DFT results

Compound & Symmetry & System & Theory & Result & observed \\
\hline
NaMnAsO4 & #74 & - & r2SCAN+U & volume per atom 11.4 Å³/atom & NaMnAsO4 (Pnma): volume 12.76 Å³/atom (diffraction) \\
PbBiO2I & #63 & - & r2SCAN+rVV10 & mass density 8.59 g/cm³; decomposition energy (negative if stable) -64 meV atom⁻¹; cohesive energy (E_coh) 3.83 eV per atom & - \\
LiPtGe & #62 & without spin polarization & r²SCAN & mass density 9.40 g/cm³; cohesive energy (E_coh) 4.37 eV per atom; total DOS at the Fermi energy 0.318 per eV per atom & - \\
TiVB3 & Pmma & temperature: 1600 & PET-MAD & mean linear thermal expansion coefficient from 300 to 1600 K by molecular dynamics with a universal interatomic potential 9.5 ppm/°C; max-to-min spread Δα of the unit-cell axial expansivities between 300 and 1600 K in MD simulations using a universal potential 3.0 ppm/°C & - \\
Eu2RuGe & #38 & - & r2SCAN+U, with Eu²⁺ and U = 5 eV & lowest-lying empty 4f level position calculated with r2SCAN + Hubbard U 8.8 eV; energy position of the topmost occupied 4f state from r²SCAN+U -1.5 eV & - \\
YZrBi & I4/mmm & - & r²SCAN & compression modulus 74 GPa & - \\
Li4NiCr3O8 & #12 & - & r²SCAN & E_f -2.21 eV per atom & - \\
NaMn3O6 & Cmcm & - & r2SCAN+U & maximum local magnetic moment 3.36 Bohr magnetons; μ_0M_s 0.00 T; energy of the lowest non-ferromagnetic order relative to the ferromagnetic state -10 meV per magnetic atom & - \\
SbAs3TeS5 & #4 & - & r2SCAN+D4 & magnetic moment per atom 0.00 μ_B/atom & - \\
CoRhO4 & #10 & double counting: fixed, kelvin: 600 & PBEsol+DMFT at 600 K with a fixed double counting, paramagnetic & band gap of the paramagnetic state from DMFT 0.0 eV; DMFT quasiparticle mass enhancement m*/mb 1.5; electronic specific heat coefficient γ per formula unit from dynamical mean-field theory 22.5 mJ/(mol K²); DMFT long-time local moment along one axis in the paramagnetic state, maximum over sites 0.5 Bohr magnetons; maximum root-mean-square z component of the instantaneous local moment in DMFT 1.47 Bohr magnetons & - \\
BaScCu2P2 & P-3m1 & - & r²SCAN & volume per atom 18.9 Å³/atom & - \\
U3Os3Sb4 & I-42d & - & r2SCAN+rVV10 & E_f -0.25 eV per atom & - \\
K3LuV2O8 & P-3m1 & - & r²SCAN & calculated band gap 3.80 eV & - \\
TlSbTe2 & R-3m & - & GGA-PBE & volume per atom 34.8 Å³/atom & volume 32.93 Å³/atom (diffraction) \\
Nb6InSn & #200 & - & GGA-PBE & decomposition energy (negative if stable) 13 meV atom⁻¹ & - \\
CaAl3GeS5 & P-3m1 & - & HSE06 & calculated band gap 1.03 eV & - \\
ThFeNi2Pt2 & #38 & - & r²SCAN & magnetic moment per atom 0.60 μ_B/atom & - \\
Ti2Cu2Sn & #127 & - & r²SCAN & volume per atom 15.6 Å³/atom & - \\
ScCoBi & #216 & - & r²SCAN & volume per atom 20.3 Å³/atom & - \\
RbCrCl3 & Cmcm & - & r2SCAN+U+rVV10 & maximum local magnetic moment 3.42 Bohr magnetons; μ_0M_s 0.00 T; energy of the lowest non-ferromagnetic order relative to the ferromagnetic state -61 meV per magnetic atom & - \\
Y8Si3I8 & #166 & - & GGA-PBE & volume per atom 36.5 Å³/atom & - \\
gamma-Ca2GeO4 & - & - & r²SCAN & mass density 3.56 g/cm³; decomposition energy (negative if stable) -34 meV atom⁻¹; cohesive energy (E_coh) 5.55 eV per atom & density 3.53 g/cm³ (γ, olivine type) \\
KVO3 & #15 & - & r²SCAN & magnetic moment per atom 0.00 μ_B/atom & - \\
Ba2CuNbO6 & #139 & - & r²SCAN & volume per atom 13.6 Å³/atom & - \\